According to anisotropic Eliashberg theory in PBEsol, YTh₃C₃O [Pm-3m] has an anisotropic Eliashberg T_c of 7.7 K.
According to HSE06, CaTiN₂ [Pmmn] has an energy relative to competing phases of -102 meV/atom.
At the r2SCAN level, RhN2 [Pnnm] (remark: the magnetic order is undecided) shows a maximum local moment m_max of 0.17 Bohr magnetons, a magnetisation μ_0M of 0.11 T, a magnitude of the spin polarization at the Fermi level of 8 % and an energy of the lowest non-ferromagnetic order relative to the ferromagnetic state of 2 meV per magnetic atom.
At the r2SCAN+D4 level, LiICl₄ [C2/c] shows a magnetic moment of 0.0 μB per atom.
According to r2SCAN, KAgBi₂S₄ [Cmc2₁] has a density of 5.38 g cm⁻³, an energy relative to competing phases of 17 meV/atom and an atomization energy per atom of 3.11 eV/atom.
At the r2SCAN level, TiRuTe [F-43m] shows a density of 8.08 g cm⁻³, an energy relative to competing phases of 41 meV/atom and an atomization energy per atom of 5.10 eV/atom.
According to DD-r2SCANH with spin-orbit coupling, Rb₂KNaO₂ [Ibam] has a calculated band gap E_g of 4.9 eV.
According to r2SCAN, ScAlO3 [R-3] has a magnetic moment of 0.0 μB per atom.
At the HSE06 level, 3R-MoSe₂ shows a calculated lowest direct bandgap of 1.89 eV. Experimentally, MoSe2 (P63/mmc) has a smallest direct gap of 1.54 eV (spectroscopic ellipsometry).
At the r2SCAN+rVV10 level, Sc(SCN)S [P2₁/m] shows a formation energy from the elements of -0.9 eV/atom.
At the HSE06 level, Pb₃SnSe₃Br₂ [P3m1] shows a calculated lowest direct bandgap of 1.12 eV.
At the HSE06 level, ZnC₂H₆ [Pnnm] shows a calculated band gap E_g of 5.7 eV.